At the GGA-PBEsol level, SnGe in P3m1 shows a volume per atom of 29 Å^3/atom. According to PBEsol+D3(BJ), gray antimony (Sb) (+2% biaxial strain in the (0001) plane, other dimensions held) (remark: doubtful) has an electronic DOS in a window of about ±0.2 eV centered on the Fermi energy of 0.069 states/eV per atom. At the GGA-PBEsol level, pyrochlore La₂Sn₂O₇ (on the lattice of La2Pt2O7) shows a calculated smallest direct gap of 3.326 eV. When unstrained La2Sn2O7 (pyrochlore, Fd-3m) is measured, the band gap is 4.5 eV. According to PBE+U, LiCdVO₄ in P4₃22 has a calculated band gap on the k-point mesh, which may exceed the true gap (0 if below 0.1 eV) of 2.04 eV. At the DFT-LDA level, Zr2Ti2Si3Ge in Pm shows a volume per atom of 16 Å^3/atom. According to PBE+D3(BJ), Re3S4Cl in P-1 (-3% biaxial strain in the (001) plane) has a distance from rhenium to the furthest atom in its first coordination sphere of 2.664 Å and an out-of-plane strain normal to (001) of 2.551 %. According to revPBE, HfTiSi4 in Amm2 has a volume per atom of 16 Å^3/atom. According to PET-OMAD-S+D3(BJ) (machine-learned potential), SnO in Pmn2₁ (+1% uniaxial strain along [001]) (remark: doubtful: it relaxed to a cell whose proportions differ from the given one's by over 8%) has a volume per atom of 17 Å^3/atom. Measurements on unstrained SnO (P4/nmm) find a volume of 17.46 Å³/atom (diffraction). According to r²SCAN, PbSrSn₂O₆ in P-6m2 has a volume per atom of 15 Å^3/atom. According to r²SCAN, Nb₂InC MAX phase (+0.75% biaxial strain in the (11-20) plane) has an out-of-plane strain normal to (11-20) of -0.459 %. According to r²SCAN+D3(BJ), sulvanite-type Cu3TaSe4 in P-43m (remark: without LO-TO splitting) has a highest Γ-point phonon frequency of 281 1/cm. According to GGA-PBEsol, MgZn₅O₆ in R3 has a harmonic average of the effective mass of holes over crystal directions of 0.573 m0, a Hill-averaged shear modulus G_H of 40.49 GPa, a Hill-averaged Young's modulus of 110.8 GPa, a C11 of 198.7 GPa and a C12 of 120.0 GPa.